First-principles data

MEAM (force field) gives MnCoNi₆ [Pmm2, No. 25] a min. optical phonon freq. at Γ (imag. as negative) of 150.7 cm⁻¹.

SCAN gives Ta3NbO10 [Cm] (remark: doubtful: it includes the strain energy of another functional's geometry) a ΔE_f of -3.0 eV per atom.

PBEsol predicts that Ag [Fm-3m] has a bulk modulus of 119 GPa. In experiments on it, the bulk modulus is 104 GPa (fcc, 293 K, adiabatic).

PBEsol gives HgIn [R3̄m, No. 166] ((0001) biaxial strain, ε_∥ = -2.25%, ε_⊥ = 0) a calculated band-gap energy of 0.0 eV. When unstrained HgIn (R-3m) is measured, the band gap is 0 eV (a metal, no gap).

revPBE predicts that Mo₆AlPt [Pm3̄, No. 200] has a calculated band-gap energy of 0.0 eV.

PBE predicts that ordered MgS₀.₅Se₀.₅ [P4̄m2, No. 115] has an ε(0) of 7.

rVV10 predicts that 6R-CaSi2 [R-3m] has a cell volume per atom of 22 Å³/atom. When CaSi2 (P-3m1) is measured, the volume is 22.25 Å³/atom (diffraction).

r²SCAN gives ordered SnS₀.₅Se₁.₅ [P3m1, No. 156] ((0001) biaxial strain, ε_∥ = +2%, ε_⊥ = 0) a calculated band-gap energy of 0.8 eV.

r²SCAN predicts that CsLaBi₂O₇ [P4/mmm, No. 123] has a ΔE_f of -1.7 eV per atom.

LDA predicts that SnCdSSe [Pm, No. 6] has a calculated band-gap energy of 0.0 eV.

LDA gives TaSi₂ [P6/mmm, No. 191] (remark: doubtful: it includes the strain energy of another functional's geometry) an E − E(P6422) of 505.8 meV/atom.

PBE predicts that ScHfCr₄ [P3̄m1, No. 164] has a lattice parameter a of 5.031 angstrom and a c of 8.135 angstrom.

PW91 gives Zr4MgGeC2 [P-6m2] a density of electronic states g(E) within roughly 0.2 eV on either side of the Fermi level of 0.580 states/eV per atom.

r²SCAN predicts that PaCl₄ [I4₁/amd, No. 141] (keeping the PaBr₄ lattice) (remark: without LO-TO splitting) has an ω_max(Γ) of 269 cm⁻¹.

r²SCAN predicts that LaTiNO₂ [Pmma, No. 51] (keeping the LaZrNO₂ lattice) (remark: doubtful) has an orientationally averaged effective hole mass (harmonic average) of 0.472 m0.

r²SCAN+D3(BJ) gives ordered Ta₀.₅Nb₀.₅WSe₄ [Pmm2, No. 25] a cell volume per atom of 21 Å³/atom.

PBE gives RuIrSi₄ [P4/mmm, No. 123] ((110) biaxial strain, ε_∥ = +2%, ε_⊥ = 0) an average distance from each atom to its closest neighbor of 2.503 angstrom, a shortest Ru–X distance (X in the first shell) of 2.501 angstrom and a distance from ruthenium to the furthest atom in its first coordination sphere of 2.501 angstrom.

r²SCAN gives anatase TiO₂ a ΔE_f of -3.3 eV per atom. When TiO2 (I41/amd) is measured, the formation enthalpy is -939.7 kJ/mol (anatase, 298 K).

HSE06 gives AgBiO2 [P4mm] (at 4.5 GPa) a calculated minimum vertical band gap of 1.444 eV.

PET-MAD-S 1.6+D3(BJ) (machine-learned potential) predicts that tetragonal perovskite SrHfO₃ ((001) biaxial strain, ε_∥ = -2.4%, ε_⊥ = 0) has an E(ε) − E(0) of 18.66 meV/atom and an average in-plane stress (tensile positive) of -9.705 GPa.

PBEsol gives NbP [I41md] (+2.25% biaxial strain in the (001) plane, other dimensions held) a calculated band-gap energy of 0.0 eV. In experiments on unstrained NbP (I41md), the band gap is 0 eV (a metal, no gap).

MACE-MPA-0 (machine-learned potential) gives Sr₂CuTl₂O₆ [Cmce, No. 64] ([010] axis strained uniaxially by -2.4%) a cell volume per atom of 15 Å³/atom.

PBE+D3 gives GaBP₂ [R3m, No. 160] a transverse wave speed c_T in a polycrystalline solid of 4.674 km/s and a Debye temperature from elastic constants of 610.7 K.

Stillinger-Weber (force field) predicts that HgZnSTe [R3m] has a bulk modulus of 75 GPa.